Al2GaIn2Sb5 (Cm, #8), neutral Sb vacancy (V_Sb) (next to 1 Al and 3 Ga), 30 atoms/cell | GGA-PBE | average outward displacement of the defect's nearest neighbors -0.173 Å | maximum host-atom displacement Δr_max 0.819 Å
Sc3YB8 (P6/mmm, #191), neutral B vacancy (V_B) (site 2 of 2), relative to the pure elements, supercell of 24 atoms | LDA (remark: doubtful: it includes the strain energy of another functional's geometry) | formation energy E_f 2.8 eV
AlGa3Sb4 (Cm, #8) | GGA-PBEsol | unit-cell parameter a 14.36 Å | b-axis length 4.337 Å | c-axis lattice parameter 7.498 Å | D_calc 5.223 g/cm³ | average nearest-neighbor distance 2.648 Å | angle between the a and c axes of the conventional cell 100.1 degrees
BiSbTe3 (R3m, #160) | PBE+D3(BJ) | unit-cell parameter a 4.332 Å | c-axis lattice parameter 29.96 Å | D_calc 7.301 g/cm³ | average nearest-neighbor distance 3.064 Å | mean interlayer spacing ⟨d⟩ 9.988 Å
MgGeO3 (C2/m, #12) | PBE0@PBE | computed band gap 5.5 eV; vs experiment: MgGeO3 (Pbca): optical gap 5.68 eV (polycrystal, 295 K, diffuse reflectance)
WSeTe, 2D sheet, +1.2% in-plane biaxial strain | r²SCAN+rVV10 (remark: doubtful) | CBM depth below vacuum 4.1 eV
fluorite-type PtGa2 (Fm-3m), neutral Ga vacancy, 24-atom cell | r²SCAN (remark: doubtful) | average DOS within approximately ±0.4 eV of the Fermi level 0.355 states/eV per atom
D022 Al3Ta(100), slab thickness = 3.9 Å | GGA-PBEsol | electron work function 4.3 eV; vs experiment: Al3Ta (phase not stated): work function 3 eV (1500 K, approximate)
MoW4(0001) (R-3m, #166), slab thickness = 9.1 Å | GGA-PBEsol | electron work function 4.3 eV
SnGe2N4(010) (P21/m, #11), slab thickness = 4.8 Å | GGA-PBE | CBM depth below vacuum 5.8 eV
Al2O3, (0001) thin film, around 9 angstroms thick, outermost aluminum swapped out for vanadium | GGA-PBEsol | average DOS within approximately ±0.2 eV of the Fermi level 0.510 states/eV per atom | spin polarisation in the vicinity of the Fermi level 100 %
BiPdHf (I4mm, #107) | GGA-PBE | mean atomic volume 22 Å³/atom